First-principles data

TiMoN in I-4m2, tetragonal, -0.8% biaxial strain in the (001) plane / DFT-LDA / density of states within about 0.2 eV of the Fermi energy 0.510 states/eV per atom
Ge<sub>2</sub>Si in Cmcm, orthorhombic / DFT (PBEsol) / compression modulus 72 GPa
GaAlO3 in R32, R32 order with 71% unlike pairs / DFT (PBE) (remark: doubtful: it includes the strain energy of another functional's geometry) / formation energy per atom -2.35 eV/atom
La<sub>2</sub>FeAlO<sub>6</sub> in Fm-3m, cubic, at 7.5 GPa / PBEsol+U / max. atomic spin moment m<sub>s</sub> 3.878 μB
RhCo in R-3m, rhombohedral / r2SCAN meta-GGA (remark: not the ground state) / total magnetic moment per atom 1.36 μB/atom
HfN in P63/mmc / DFT (PBE) (remark: doubtful) / average electron speed at the Fermi level 4.778 10⁵ m/s
InGaNAs in P3m1, trigonal, +1.2% uniaxial strain along [0001] / PET-OMAD-S (machine-learned potential) / mean atomic volume 19.0 A^3/atom
hcp Cd, -3% biaxial strain in the (0001) plane / PET-OMAD-S (machine-learned potential) / mean atomic volume 20.6 A^3/atom [measured: unstrained Cd (P63/mmc): volume = 21.59 Å³/atom (diffraction)]
Tl<sub>2</sub>ClI in Amm2, orthorhombic, -4.5% uniaxial strain along [100], other dimensions held / DFT (PBEsol) / electron effective mass 0.29 m0
HfTa<sub>2</sub>Nb<sub>2</sub>N<sub>5</sub> in I4mm, tetragonal, -0.75% biaxial strain in the (001) plane / SevenNet-0 (machine-learned potential) / mean atomic volume 11.0 A^3/atom
ZrFe<sub>6</sub>Ge<sub>6</sub> in P6/mmm, hexagonal, no spin / r2SCAN meta-GGA / mean atomic volume 13.1 A^3/atom [measured: ZrFe6Ge6 (P6/mmm): volume = 13.59 Å³/atom (diffraction)]
Ge3SiO8 in C2, -0.8% biaxial strain in the (010) plane / DFT (PBE) / directionally averaged hole effective mass (harmonic mean) 2.907 m0 / ΔE vs. the undeformed cell 0.508 meV per atom / average in-plane stress (σ<sub>xx</sub> + σ<sub>yy</sub>)/2 (tensile > 0) -0.367 GPa
MgCd<sub>5</sub>S<sub>6</sub> in Cm, monoclinic / DFT (PBE) / calculated density 4.221 g/cm³ / mean NN distance 2.533 Å / unit-cell parameter a 15.36 Å / b 4.173 Å / cell parameter along the c axis 9.902 Å / β (conventional cell) 105.2 deg
Sr3Bi2O8 in R-3m / DFT (PBEsol) / electron effective mass 0.26 m0
Sc<sub>4</sub>AlN<sub>5</sub> in Immm, orthorhombic, +4.5% biaxial strain in the (001) plane, other dimensions held / WC / computed band gap E<sub>g</sub> 0.18 eV
w-BN, +1.5% biaxial strain in the (0001) plane, other dimensions held / GW (G0W0@PBE) / computed minimum direct band gap 10.02 eV [measured: BN (hexagonal (h-BN), P63/mmc): smallest direct gap = 6.4 eV (film, 300 K, photocurrent spectroscopy)]
AlVO<sub>4</sub> in P-42<sub>1</sub>m, tetragonal / SevenNet-0 (machine-learned potential) (remark: without LO-TO splitting) / ω<sub>max</sub>(Γ) 895 cm^-1
Zr<sub>2</sub>GeSiO<sub>8</sub> in I-4, tetragonal / DFT (PBEsol) / calculated density 5.633 g/cm³ / mean NN distance 1.789 Å / unit-cell parameter a 4.803 Å / average Zr-site bond length (8 nearest neighbors) 2.200 Å
TaNb<sub>3</sub>P<sub>4</sub> in C2/m, monoclinic / LAK / density of states within about 0.2 eV of the Fermi energy 0.675 states/eV per atom
Pb<sub>2</sub>HfSnO<sub>6</sub> in Pmm2, orthorhombic / r2SCAN meta-GGA (remark: doubtful: it includes the strain energy of another functional's geometry) / formation energy per atom -2.27 eV/atom
CoCuAl in F-43m, cubic / DFT (PBEsol) / formation energy per atom 0.23 eV/atom
CaCO<sub>3</sub> in Pnma, orthorhombic, +2.4% biaxial strain in the (001) plane / DFT (PBE) / ΔE vs. the undeformed cell 3.506 meV per atom / average in-plane stress (σ<sub>xx</sub> + σ<sub>yy</sub>)/2 (tensile > 0) 1.982 GPa
Ti<sub>3</sub>In in Pm-3m, cubic / WC / density of states within about 0.2 eV of the Fermi energy 1.050 states/eV per atom / average electron speed at the Fermi level 2.176 10⁵ m/s
K3PBr6 in Fm-3m, at 1 GPa / DFT (PBE) / computed band gap E<sub>g</sub> 2.54 eV
Ge2SeTe, sheet / DFT-LDA / ionization potential (IP) 4.52 eV
Si<sub>3</sub>C<sub>2</sub>Ge in P3m1, trigonal / DFT (PBEsol) / unit-cell parameter a 3.063 Å / cell parameter along the c axis 19.19 Å / calculated density 3.852 g/cm³ / mean NN distance 2.052 Å
TaSnS<sub>2</sub>Se<sub>2</sub>, isolated sheet, +0.8% biaxial strain in its plane / revPBE (remark: doubtful) / workfunction 5.17 eV
fluorite-type SrCl<sub>2</sub> in Fm-3m, cubic / DFT (PBE) (remark: without LO-TO splitting) / ω<sub>max</sub>(Γ) 172 cm^-1
V<sub>2</sub>S<sub>5</sub> in Cmmm, orthorhombic, at 1 GPa / DFT (PBE) / longest S bond length in the first coordination shell 2.419 Å / volume change -1.350 %
rutile TiO<sub>2</sub>, +3% biaxial strain in the (100) plane / PET-MAD-S 1.6 (machine-learned potential) (remark: without LO-TO splitting) / ω<sub>max</sub>(Γ) 761 cm^-1 [measured: unstrained TiO2 (rutile, P42/mnm): highest zone-centre phonon = 826 cm⁻¹ (B2g, highest Raman-active mode)]
GaAlN<sub>2</sub> in P3m1, trigonal, P3m1 order with 38% unlike pairs / SevenNet-0 (machine-learned potential) / total energy minus that of the P3m1 configuration in which 25% of pairs are unlike 0.614 meV per atom
VPtNi in Imm2, orthorhombic / DFT (PBEsol) / longest V bond length in the first coordination shell 2.713 Å